Relaxed structures from a DFT study of Se on O's site in BaTiO3 (P4mm)

They can include metastable forms and reference structures, such as a clean host or a free molecule. Learned potentials proposed many of the starting structures, and made any amorphous part.

A periodic cell (Ba12O35SeTi12), relaxed in r2SCAN with forces of up to 0.12 eV/Å left:
60
Lattice="-3.972 -7.944 -4.1134 3.972 -7.944 4.1134 -7.944 3.972 4.1134" pbc="T T T"
Ti -5.916 -5.969 -2.145
O -1.969 -11.907 -2.025
O -3.936 -9.922 -2.041
O -5.948 -7.933 -2.027
O -7.935 -5.956 -2.035
O -1.969 -7.957 -1.856
O -3.983 -5.95 -1.863
O -1.973 -3.956 -1.849
Ti -2.003 -5.967 -1.722
Ba -0.1 -11.824 -0.035
Ba -3.992 -7.957 0.003
Ba 0.034 -7.988 0.042
Ba -7.839 -4.072 -0.019
Ba -4.024 -3.939 0.04
Ba -0.11 -0.103 -0.037
O -1.923 -13.896 0.11
O -1.97 -9.915 0.106
O -5.947 -5.96 0.108
O -9.909 -5.884 0.087
O -6.016 -1.979 0.13
O -2.007 -1.997 0.106
O -1.973 -5.961 0.156
Ti -6.014 -9.931 1.775
O -3.946 -9.936 1.962
Ti -2.062 -9.923 1.965
O -5.959 -7.943 1.966
Ti -5.973 -6.006 1.96
Ti -9.958 -5.907 1.973
Ti -6.04 -1.984 2.004
Ti -2.053 -1.994 1.984
O -1.968 -11.906 2.106
O 0.028 -9.933 2.116
O -1.971 -7.946 2.13
O 1.993 -7.92 2.101
O -7.92 -5.951 2.097
O -3.956 -5.963 2.116
O 0 -5.956 2.105
Ti -1.969 -5.947 2.126
O -5.954 -3.968 2.118
O -1.981 -3.984 2.105
O -3.957 -1.981 2.096
O -5.948 0.01 2.099
O -7.93 -1.979 2.252
O -1.976 -1.993 4.043
Ba 0 -7.957 4.105
Ba -3.891 -7.853 4.124
Ba -4.033 -4.002 4.079
Ba 0.039 -3.98 4.068
Ba -7.908 0.042 4.148
Ba -4.012 0.031 4.057
Se -5.955 -9.947 4.154
O -5.955 -6.024 4.243
O -1.947 -5.955 4.154
O -5.97 -1.978 4.197
O -1.975 -3.99 6.048
Ti -5.942 -1.998 6.048
O -3.973 -1.987 6.043
Ti -6.01 -6.033 6.115
Ti -1.979 -5.909 6.093
O -3.93 -5.959 6.202

A periodic cell (Ba12O35SeTi12, charge +2), relaxed in r2SCAN with forces of up to 0.13 eV/Å left:
60
Lattice="-3.972 -7.944 -4.1134 3.972 -7.944 4.1134 -7.944 3.972 4.1134" pbc="T T T"
Ti -5.963 -6.003 -2.195
O -3.859 -9.86 -2.037
O -5.911 -7.924 -2.029
O -7.873 -5.964 -2.047
O -1.994 -3.887 -1.853
O -3.983 -5.86 -1.817
Ti -2.121 -5.709 -1.624
Ba -7.752 -4.129 -0.071
Ba -0.145 -0.141 -0.057
Ba -0.078 -11.857 -0.014
O -1.972 -9.845 0.02
Ba -4.01 -7.943 0.016
O -9.891 -5.962 0.032
O -1.917 -13.911 0.08
Ba -4.08 -3.887 0.09
Ba 0.019 -3.932 0.056
O -2.015 -1.99 0.105
O -5.944 -6.047 0.208
O -1.994 -6.005 0.162
O -6.023 -1.983 0.157
O -9.909 -3.489 1.5
Ti -5.998 -9.997 1.769
Ti -2.072 -9.925 1.913
Ti -9.928 -6.119 1.939
O -3.943 -9.962 1.962
Ti 1.879 -9.914 1.978
Ti -5.944 -5.942 2.04
Ti -2.061 -2.011 1.974
Ti -6.077 -1.938 2.018
O -1.95 -11.874 2.055
O 0.015 -9.912 2.09
O -9.909 -7.937 2.072
O -1.983 -7.942 2.123
O 1.963 -7.947 2.074
O -3.982 -5.98 2.145
O 0.006 -5.965 2.105
O -7.983 -5.926 2.114
O -5.973 -4.013 2.14
O -1.96 -3.976 2.093
O -3.927 -1.982 2.115
O -5.915 0.018 2.106
O -5.959 -8.115 2.224
Ti -1.951 -5.973 2.181
O -7.9 -1.895 2.281
Ba -0.031 -7.968 4.12
Ba -3.899 -7.873 4.134
O -1.953 -5.963 4.141
Ba -7.946 -3.968 4.104
Ba -4.002 -4.004 4.069
Ba 0.024 -4.005 4.077
O -1.968 -1.987 4.075
Ba -3.96 -0.005 4.059
O -5.977 -5.999 4.237
O -5.952 -1.989 4.216
Se -5.899 -10.099 4.286
Ti -5.933 -2.069 6.048
O -1.958 -4.01 6.1
O -3.986 -2.044 6.095
O -3.914 -5.963 6.19
Ti -2.021 -5.945 6.165

A periodic cell (Ba12O35SeTi12, charge +4), relaxed in r2SCAN with forces of up to 0.18 eV/Å left:
60
Lattice="-3.972 -7.944 -4.1134 3.972 -7.944 4.1134 -7.944 3.972 4.1134" pbc="T T T"
O -3.708 -6.002 -2.296
Ti -6.104 -5.94 -2.213
O -3.95 -9.902 -2.085
O -5.912 -7.921 -2.069
O -1.906 -8.034 -1.934
Ti -1.613 -6.308 -1.526
Ba -0.378 -11.562 -0.184
O -5.96 -9.922 0.016
Ba -4.022 -7.966 0.009
O -9.95 -5.918 0.004
Ba -7.902 -4.003 -0.033
Ba -3.973 -4.005 -0.03
O -1.968 -2.066 0.036
O -1.989 -13.863 0.064
Ba 0.105 -8.047 0.13
O -5.896 -5.971 0.071
O -5.956 -1.996 0.13
O -2.129 -9.827 0.225
O -1.976 -5.983 0.204
Ti -6.012 -9.941 1.808
Ti -10 -5.969 1.819
Ti -5.966 -6.01 1.932
Ti -1.981 -2.005 1.908
O -9.865 -0.273 1.881
O -7.937 -5.924 1.997
O 1.928 -3.928 1.998
Ti -5.842 -2.074 1.965
O -3.963 -13.877 2.064
O -1.971 -11.934 2.113
O -5.984 -11.834 2.147
O 0.039 -9.98 2.108
Ti -2.086 -9.902 2.053
O 1.995 -7.989 2.077
O -5.959 -7.947 2.12
O -3.93 -5.967 2.117
O 0.032 -5.964 2.116
O -5.889 -3.971 2.102
O -1.952 -3.959 2.102
O -3.932 -1.983 2.068
O -5.936 0.05 2.094
O -7.931 -9.886 2.157
O -4.038 -9.9 2.211
O -1.944 -7.935 2.184
Ti -1.985 -5.949 2.177
O -7.824 -2.079 2.232
Ba 3.855 -8.034 4.007
Ba -3.958 0.008 4.038
Ba 0.006 -7.958 4.099
Ba -3.86 -7.867 4.07
Ba -3.98 -3.983 4.078
Ba -0.034 -3.951 4.093
Ba -7.909 -0.01 4.121
O -5.969 -6.004 4.224
O -1.979 -5.923 4.186
O -5.91 -1.996 4.245
Se -6.455 -9.404 4.762
Ti -2.057 -6.009 6.109
Ti -6.006 -5.882 6.064
Ti -5.965 -1.943 6.073
O -3.969 -6.01 6.187

A periodic cell (Ba12O35SeTi12, charge +1, atomic moments summing to 0.8 μB), relaxed in r2SCAN:
60
Lattice="-3.972 -7.944 -4.1134 3.972 -7.944 4.1134 -7.944 3.972 4.1134" pbc="T T T"
Ti -5.966 -5.97 -2.162
O -1.963 -11.887 -2.034
O -3.918 -9.914 -2.044
O -5.935 -7.94 -2.032
O -1.968 -7.899 -1.966
O -7.895 -5.949 -2.024
O -1.97 -3.983 -1.913
O -3.964 -5.941 -1.843
Ti -2.078 -5.935 -1.682
Ba -0.123 -11.825 -0.025
Ba -4.002 -7.961 0.016
Ba 0.009 -7.969 0.025
Ba -7.817 -4.08 -0.02
Ba 0.017 -3.94 0.031
Ba -0.123 -0.097 -0.032
O -1.918 -13.9 0.107
O -1.971 -9.893 0.09
O -9.907 -5.902 0.071
Ba -4.037 -3.926 0.05
O -6.006 -1.981 0.134
O -1.996 -2.006 0.087
O -5.939 -5.995 0.154
O -1.963 -5.964 0.166
Ti -6.046 -9.963 1.751
Ti 1.91 -9.967 1.988
O -3.93 -9.942 1.975
Ti -2.077 -9.916 1.964
Ti -6 -5.99 1.999
Ti -9.981 -5.937 1.962
Ti -6.056 -1.988 2.007
Ti -2.066 -1.99 1.974
O -1.954 -11.912 2.106
O 0.041 -9.939 2.107
O -5.946 -7.991 2.081
O -1.955 -7.943 2.134
O 2 -7.945 2.093
O -7.911 -5.953 2.104
O -3.923 -5.968 2.132
O 0.042 -5.956 2.113
Ti -2.008 -5.94 2.137
O -5.945 -3.987 2.125
O -1.963 -3.986 2.103
O -3.943 -1.983 2.097
O -5.927 0.034 2.104
O -7.895 -1.967 2.245
O -1.971 -1.991 4.04
Ba -0.01 -7.956 4.103
Ba -3.866 -7.848 4.133
Ba -4.029 -3.998 4.079
Ba 0.03 -3.982 4.071
Ba -4.006 0.022 4.062
Se -5.928 -9.945 4.164
O -5.953 -6.012 4.233
O -1.944 -5.939 4.172
O -5.96 -1.979 4.203
Ti -5.983 -2.004 6.044
Ti -2.006 -5.941 6.129
O -1.966 -3.964 6.122
O -3.964 -1.995 6.058
O -3.909 -5.956 6.204

A periodic cell (Ba12O35SeTi12, charge +3, atomic moments summing to 0.8 μB), relaxed in r2SCAN with forces of up to 0.29 eV/Å left:
60
Lattice="-3.972 -7.944 -4.1134 3.972 -7.944 4.1134 -7.944 3.972 4.1134" pbc="T T T"
O -3.466 -5.958 -2.655
Ti -6.146 -5.959 -2.207
O -1.998 -11.824 -2.045
O -3.944 -9.876 -2.046
O -5.895 -7.884 -2.031
O -1.888 -7.916 -1.869
O -1.907 -4 -1.901
Ti -1.691 -6.03 -1.594
Ba -0.218 -11.734 -0.099
Ba -3.982 -7.962 0.011
Ba -7.844 -4.045 -0.001
Ba -3.99 -3.97 0.017
O -2.005 -13.883 0.07
Ba 0.065 -8.037 0.095
O -5.886 -5.974 0.08
O -9.934 -5.866 0.057
Ba 0.056 -3.932 0.073
O -5.977 -1.991 0.149
O -2.017 -2.021 0.106
O -2.063 -9.897 0.199
O -2.017 -5.964 0.177
Ti -6.074 -9.958 1.748
Ti -9.983 -5.926 1.913
Ti 1.901 -10.051 1.97
Ti -2.077 -9.907 2.04
Ti -5.975 -6.031 1.951
Ti -5.893 -2.048 2.008
Ti -2.017 -1.997 1.97
O -3.974 -13.874 2.073
O -1.924 -11.975 2.127
O -5.981 -11.861 2.065
O 0.005 -9.974 2.124
O -5.957 -7.956 2.06
O 1.965 -7.936 2.084
O -3.936 -5.971 2.134
O -7.899 -5.928 2.056
O -0.003 -5.942 2.101
O -5.919 -3.954 2.114
O -1.977 -3.962 2.114
O -3.95 -1.959 2.103
O -5.941 0.072 2.105
O -4.039 -9.937 2.194
O -1.979 -7.954 2.162
Ti -2.008 -5.935 2.179
O -7.84 -1.983 2.268
Ba 3.773 -8.095 4.004
Ba -0.018 -7.971 4.084
Ba -3.898 -7.889 4.133
Ba -4.044 -4.007 4.098
Ba -0.003 -3.952 4.072
O -1.981 -1.972 4.069
Ba -4.016 0.024 4.073
O -5.975 -6.042 4.236
O -1.982 -5.931 4.176
O -5.957 -1.973 4.219
Se -6.17 -9.892 4.314
Ti -2.077 -5.981 6.123
Ti -6.004 -2.032 6.063
O -3.987 -1.961 6.102
O -3.949 -5.963 6.186

A periodic cell (Ba12O35SeTi12), relaxed in r2SCAN with forces of up to 0.14 eV/Å left:
60
Lattice="-3.972 -7.944 -4.1134 3.972 -7.944 4.1134 -7.944 3.972 4.1134" pbc="T T T"
Ti -5.934 -5.954 -2.158
O -5.886 -7.949 -1.991
Se -1.97 -7.944 -1.955
O -7.919 -5.967 -2.013
O -3.971 -5.808 -2.036
O -1.984 -3.842 -1.955
Ba -7.893 -3.975 -0.106
Ba -4.003 -3.942 0.014
O -1.979 -13.925 0.114
O -1.997 -10.018 0.143
O -5.949 -9.947 0.128
Ba -4.071 -7.94 0.102
Ba 0.083 -7.935 0.109
O -5.955 -5.951 0.11
O -1.998 -5.858 0.145
O -5.957 -1.983 0.105
O -1.983 -1.971 0.111
Ti -9.957 -6.251 1.876
Ti -6.004 -1.975 1.947
Ti -9.962 -1.693 1.88
Ti -5.97 -9.928 1.985
Ti -1.997 -9.942 1.95
Ti -6.015 -5.954 1.962
Ti -2.006 -5.942 1.952
Ti -1.971 -2.006 1.953
O -1.984 -11.914 2.117
O -7.943 -9.952 2.098
O -3.971 -9.929 2.115
O 0.015 -9.905 2.107
O -5.95 -7.951 2.106
O -1.987 -7.936 2.091
O 1.998 -7.944 2.13
O -7.935 -6.103 2.063
O 0.014 -5.975 2.109
O -3.984 -5.944 2.11
O -6.021 -3.968 2.111
O -2.003 -3.974 2.14
O -0.005 -2.143 2.071
O -3.961 -1.992 2.095
O -7.924 -1.833 2.063
O -5.921 0.007 2.084
O -5.946 -11.919 2.161
O 1.991 -4.1 2.162
Ba -3.931 -7.895 4.043
Ba -3.926 -0.049 4.032
Ba -7.975 -7.916 4.074
Ba -0.016 -7.945 4.111
Ba -3.957 -3.968 4.064
Ba -0.028 -4 4.123
Ba -7.972 -0.028 4.074
O -5.962 -9.771 4.173
O -5.959 -5.939 4.223
O -1.979 -5.946 4.239
O -5.952 -1.994 4.225
O -5.956 1.823 4.166
Ti -1.985 -5.981 6.088
Ti -5.96 -5.903 6.073
Ti -5.959 -2.04 6.075
O -3.966 -5.948 6.208
Ba -4.015 -3.978 8.148

A periodic cell (Ba12O35SeTi12, charge +2), relaxed in r2SCAN with forces of up to 0.19 eV/Å left:
60
Lattice="-3.972 -7.944 -4.1134 3.972 -7.944 4.1134 -7.944 3.972 4.1134" pbc="T T T"
Ti -6.097 -5.995 -2.117
O -5.914 -7.964 -1.96
O -3.487 -6.469 -1.978
O -7.908 -5.954 -2.012
Se -2.162 -7.815 -1.909
Ba -7.878 -3.988 -0.079
Ba -3.941 -3.989 -0.001
Ba 0.074 -7.907 0.081
O -5.955 -5.943 0.098
O -5.905 -2.002 0.09
O -1.979 -1.977 0.12
O -1.921 -13.938 0.16
O -2.013 -10.014 0.169
O -5.956 -9.948 0.165
Ba -4.118 -8.001 0.224
O -1.919 -5.86 0.189
Ti -9.667 -1.609 1.777
Ti -9.993 -6.243 1.871
Ti -5.874 -2.008 1.92
Ti -5.987 -10.015 2.015
Ti -1.986 -9.92 1.967
Ti -5.91 -5.937 1.98
Ti -1.91 -5.906 1.971
Ti -1.952 -1.981 1.96
O -7.859 -1.825 2.037
O -1.837 -12.025 2.139
O 1.921 -11.791 2.126
O -3.941 -9.963 2.139
O -7.938 -9.948 2.125
O 0.035 -9.892 2.089
O -1.973 -7.95 2.096
O 2 -7.942 2.102
O -6.053 -7.831 2.116
O 0.034 -5.962 2.149
O -4.025 -5.923 2.096
O -8.163 -5.778 2.108
O 2.011 -4.068 2.129
O -5.99 -3.923 2.11
O -0.012 -2.096 2.097
O -3.954 -1.992 2.105
O -5.903 0.023 2.079
O -5.955 -11.899 2.168
O -1.984 -3.976 2.151
Ba -3.876 -7.86 3.989
O -5.88 -9.743 4.108
Ba -7.982 -7.906 4.069
Ba 0 -7.947 4.093
Ba -3.942 -3.963 4.068
Ba -0.019 -3.991 4.136
Ba -7.954 -0.009 4.085
Ba -3.933 -0.045 4.086
O -5.972 -5.922 4.193
O -1.969 -5.937 4.244
O -5.942 -1.982 4.246
O -5.987 1.867 4.152
Ti -6.007 -5.886 6.032
Ti -2.065 -6.03 6.093
Ti -5.936 -2.039 6.073
O -3.971 -5.977 6.177
Ba -4.049 -4.01 8.102

A periodic cell (Ba12O35SeTi12, charge +4), relaxed in r2SCAN with forces of up to 0.22 eV/Å left:
60
Lattice="-3.972 -7.944 -4.1134 3.972 -7.944 4.1134 -7.944 3.972 4.1134" pbc="T T T"
Ti -6.019 -6.109 -2.283
O -5.93 -7.947 -2.052
O -1.964 -11.95 -2.011
O -3.918 -9.88 -2.003
O -4.06 -5.934 -1.937
Ti -2.34 -5.561 -1.641
Ba -7.718 -4.115 -0.541
O -1.945 -13.943 0.028
O -5.982 -9.913 0.019
O -1.962 -9.822 -0.018
Ba -4.052 -7.94 0.049
Ba 0.028 -3.95 0.039
O -2.1 -5.869 0.138
Ba -4.119 -3.844 0.096
O -1.982 -1.996 0.115
Ba 0.073 -7.953 0.216
O -5.968 -5.989 0.158
O -9.874 -5.835 0.216
O -6.043 -1.983 0.169
Se -9.079 -3.423 1.71
Ti -5.999 -9.928 1.814
Ti -2 -9.943 1.847
O -1.882 -11.849 1.917
Ti -1.932 -2.034 1.949
O -3.936 -9.937 2.009
Ti -9.907 -6.191 2.039
Ti -6.048 -5.893 1.991
Ti -5.878 -1.952 2.003
O 1.963 -11.797 2.134
O -7.886 -9.967 2.122
O 0.005 -9.882 2.106
O -5.939 -8.043 2.146
O -2.002 -7.899 2.076
O 2.005 -7.94 2.122
Ti -2.102 -5.992 2.129
O 0.039 -5.957 2.102
O -3.975 -5.946 2.142
O -6.031 -3.985 2.125
O -1.978 -3.938 2.117
O -4.011 -1.976 2.096
O -6.046 -0.031 2.145
O -7.954 -5.996 2.182
O -8.084 -2.071 2.297
Ba -0.028 -4.013 4.049
Ba -7.912 -7.971 4.069
Ba -4.026 -8.009 4.092
Ba -0.056 -7.98 4.087
Ba -4.001 -3.971 4.089
Ba -3.984 0.014 4.069
O -2.033 -6 4.156
O -5.947 -1.995 4.237
O -5.961 -5.951 4.259
O -5.843 -10.293 4.615
Ti -2.079 -5.955 6.026
O 0.013 -6.066 6.082
Ti -5.992 -5.889 6.089
O -1.964 -4.026 6.142
Ti -5.982 -2.048 6.088
O -3.953 -5.964 6.22
Ba -3.986 -4.029 8.141

A periodic cell (Ba12O35SeTi12, charge +1, atomic moments summing to 0.8 μB), relaxed in r2SCAN with forces of up to 0.38 eV/Å left:
60
Lattice="-3.972 -7.944 -4.1134 3.972 -7.944 4.1134 -7.944 3.972 4.1134" pbc="T T T"
Ti -5.961 -5.978 -2.164
O -5.891 -7.953 -1.983
O -7.915 -5.976 -2.018
O -3.92 -5.895 -2.034
O -1.984 -3.839 -1.964
Se -1.954 -7.943 -1.921
Ba -7.881 -3.976 -0.123
Ba -0.049 -11.878 -0.045
Ba -3.998 -3.952 0.01
Ba -0.043 -4.009 -0.044
O -1.971 -13.93 0.115
O -5.946 -9.944 0.129
Ba -4.089 -7.941 0.138
Ba 0.069 -7.931 0.123
O -5.956 -5.942 0.114
O -5.959 -1.993 0.11
O -1.976 -1.969 0.118
O -1.999 -10.016 0.154
O -2 -5.861 0.16
Ti -9.965 -6.279 1.858
Ti -5.992 -1.989 1.944
Ti -9.954 -1.664 1.855
Ti -5.983 -9.937 1.982
Ti -1.997 -9.937 1.954
Ti -5.999 -5.932 1.958
Ti -2.002 -5.939 1.961
Ti -1.997 -1.998 1.954
O -1.958 -11.941 2.124
O -7.94 -9.954 2.096
O -3.97 -9.929 2.12
O 0.019 -9.904 2.109
O -5.979 -7.919 2.102
O -1.985 -7.936 2.094
O 1.999 -7.945 2.123
O -7.975 -6.008 2.07
O 0.021 -5.976 2.112
O -3.985 -5.935 2.117
O -6.005 -3.961 2.121
O -1.967 -3.953 2.141
O 0.046 -2.068 2.071
O -3.959 -1.99 2.091
O -7.967 -1.911 2.064
O -5.954 -0.015 2.086
O -5.945 -11.92 2.157
O 2.003 -4.103 2.151
Ba -3.924 -7.894 4.035
Ba -3.916 -0.051 4.034
Ba -0.019 -7.947 4.112
Ba -3.946 -3.966 4.061
Ba -0.023 -3.991 4.122
O -5.962 -9.77 4.157
O -5.966 -5.934 4.223
O -1.977 -5.947 4.24
O -5.955 -1.997 4.225
O -5.953 1.825 4.154
Ti -2.002 -5.987 6.083
Ti -5.961 -5.896 6.07
Ti -5.964 -2.046 6.073
O -3.966 -5.947 6.204
Ba -4.023 -3.981 8.136

A periodic cell (Ba12O35SeTi12, charge +3, atomic moments summing to 0.8 μB), relaxed in r2SCAN with forces of up to 0.25 eV/Å left:
60
Lattice="-3.972 -7.944 -4.1134 3.972 -7.944 4.1134 -7.944 3.972 4.1134" pbc="T T T"
Ti -6.123 -5.991 -2.115
O -5.926 -7.964 -1.962
O -3.491 -6.477 -1.98
O -7.926 -5.947 -2.012
Se -2.227 -7.747 -1.824
Ba -7.878 -3.983 -0.065
Ba -3.947 -3.986 -0.009
O -2.009 -9.978 0.113
O -9.964 -5.986 0.135
O -5.965 -5.942 0.09
O -1.906 -5.942 0.094
O -5.899 -1.984 0.083
O -1.975 -1.971 0.119
O -1.926 -13.939 0.166
O -5.977 -9.969 0.165
Ba -4.187 -8.021 0.257
Ti -9.619 -1.574 1.79
Ti -1.986 -9.926 1.949
Ti -5.854 -2.001 1.914
Ti -5.996 -10.031 2.013
Ti -9.975 -6.247 1.974
Ti -5.929 -5.938 1.979
Ti -1.905 -5.934 1.956
Ti -1.955 -1.966 1.953
O -7.839 -1.821 2.045
O -1.857 -12.002 2.122
O 1.926 -11.777 2.134
O -7.942 -9.951 2.136
O -3.935 -9.97 2.126
O 0.029 -9.889 2.07
O -1.979 -7.952 2.072
O 2.001 -7.94 2.099
O -6.05 -7.845 2.128
O 0.02 -5.976 2.13
O -4.02 -5.932 2.072
O -8.119 -5.803 2.133
O 2.002 -4.066 2.138
O -1.974 -4.018 2.082
O -5.981 -3.915 2.099
O -0.016 -2.074 2.123
O -3.945 -1.994 2.099
O -5.898 0.041 2.107
O -5.957 -11.907 2.163
Ba -3.876 -7.858 3.974
Ba -3.939 -3.971 4.044
O -5.867 -9.79 4.135
Ba -7.967 -7.921 4.082
Ba -0.002 -7.95 4.083
Ba -0.033 -4 4.129
Ba -7.929 0.012 4.106
Ba -3.953 -0.033 4.097
O -5.956 -5.924 4.195
O -1.974 -5.946 4.226
Ba -7.824 -3.947 4.184
O -5.931 -1.981 4.253
Ti -6.001 -5.881 6.028
Ti -2.067 -6.022 6.074
Ti -5.926 -2.047 6.072
O -3.965 -5.974 6.18
Ba -4.057 -4.023 8.088

A periodic cell (Ba12O35SeTi12, charge +6), relaxed in r2SCAN with forces of up to 0.21 eV/Å left:
60
Lattice="-3.972 -7.944 -4.1134 3.972 -7.944 4.1134 -7.944 3.972 4.1134" pbc="T T T"
Ti -6.066 -6.023 -2.179
O -3.863 -9.407 -2.116
O -3.87 -6.552 -2.093
O -7.908 -5.932 -2.028
O -2.033 -3.942 -1.989
Se -2.723 -7.946 -1.735
O -2.096 -9.232 -0.57
O -2.073 -6.651 -0.579
Ba -0.04 -11.918 0.005
Ba -7.848 -7.983 -0.043
Ba -7.889 -3.988 -0.046
Ba -0.034 -3.961 -0.009
O -1.994 -13.91 0.093
Ba -3.946 -11.824 0.08
Ba -3.923 -4.04 0.054
O -5.879 -2.028 0.08
O -1.983 -1.978 0.104
O -5.945 -9.961 0.197
O -5.937 -5.927 0.195
Ba -4.248 -7.953 0.547
Ti -9.731 -6.255 1.817
Ti -9.694 -1.703 1.819
Ti -2.042 -1.942 1.933
O 0.02 -9.913 2.035
O 1.967 -7.928 2.041
O 0.01 -5.952 2.02
Ti -5.946 -5.821 2.034
O -7.899 -1.947 2.029
O -5.957 -11.975 2.127
O -1.844 -11.94 2.101
O -3.821 -9.987 2.143
Ti -6.098 -9.919 2.05
O -7.949 -5.982 2.064
O -3.892 -5.883 2.142
O -5.973 -3.972 2.149
O 1.922 -4 2.137
O -1.839 -3.942 2.073
O -3.953 -2.046 2.094
Ti -5.876 -1.911 2.124
O -5.904 -0.054 2.075
O -2.106 -0.02 2.128
O -1.953 -7.905 2.166
O -6.022 -7.999 2.262
Ti -1.968 -9.944 2.379
Ti -1.945 -5.957 2.353
Ba -3.923 -7.875 4.112
Ba 0.029 -7.943 4.135
Ba -3.935 -3.94 4.105
O -5.936 1.921 4.102
O -5.947 -9.964 4.157
O -5.946 -5.96 4.221
O -1.909 -5.923 4.167
Ba -7.856 -3.966 4.178
O -5.947 -1.943 4.163
Ti -6.031 -5.908 6.04
Ti -6.021 -2.041 6.063
O -3.924 -6.013 6.165
Ti -2.028 -5.904 6.203
O -4.017 -1.97 6.197
Ba -4.106 -3.985 7.946

A periodic cell (Ba12O35SeTi12, charge +5, atomic moments summing to 0.8 μB), relaxed in r2SCAN with forces of up to 0.56 eV/Å left:
60
Lattice="-3.972 -7.944 -4.1134 3.972 -7.944 4.1134 -7.944 3.972 4.1134" pbc="T T T"
Ti -5.992 -5.974 -2.203
O -3.885 -6.139 -2.148
O -1.982 -11.972 -1.986
O -5.932 -7.978 -2.01
O -7.881 -5.962 -2.029
O -1.987 -3.904 -2.005
Se -2.757 -7.849 -1.609
O -2.104 -9.233 -0.575
O -2.081 -6.567 -0.531
Ba -7.839 -7.975 -0.064
Ba -0.031 -11.898 0.006
Ba -3.939 -4.055 0.034
Ba -7.89 -3.989 -0.039
Ba -0.022 -3.989 -0.021
O -2.009 -13.908 0.058
Ba -3.959 -11.824 0.057
O -5.885 -2.028 0.074
O -2.015 -1.984 0.068
O -5.953 -9.973 0.201
O -5.948 -5.932 0.21
Ba -4.261 -7.961 0.571
Ti -9.825 -6.258 1.813
Ti -9.726 -1.676 1.788
Ti -1.928 -1.96 1.907
O 0.05 -1.948 1.921
O 0.015 -9.913 2.032
O 0.011 -5.963 2.023
Ti -6.003 -5.828 2.045
O -1.907 -4.017 2.03
O -7.926 -1.966 2.017
O -5.942 -11.975 2.133
O -1.882 -11.928 2.071
O -3.828 -9.987 2.14
Ti -6.102 -9.945 2.058
O 1.987 -7.93 2.077
O -7.986 -5.953 2.06
O -5.974 -3.968 2.148
O -3.96 -2.026 2.099
Ti -5.849 -1.923 2.133
O -5.919 -0.046 2.077
O -1.956 -7.931 2.162
O -3.906 -5.913 2.158
O -6.058 -7.995 2.263
Ti -1.971 -9.913 2.377
Ti -1.965 -5.945 2.351
O -5.92 -9.962 4.123
Ba -3.926 -7.865 4.135
Ba -3.94 -3.943 4.101
O -5.916 1.935 4.09
Ba 0.025 -7.943 4.162
O -5.946 -5.942 4.224
O -1.912 -5.922 4.167
Ba -7.849 -3.963 4.182
O -5.939 -1.957 4.17
Ti -6.025 -5.897 6.056
Ti -6.016 -2.05 6.086
O -3.916 -5.98 6.181
Ti -2.006 -5.912 6.213
O -4.008 -2.016 6.22
Ba -4.067 -3.994 8.049
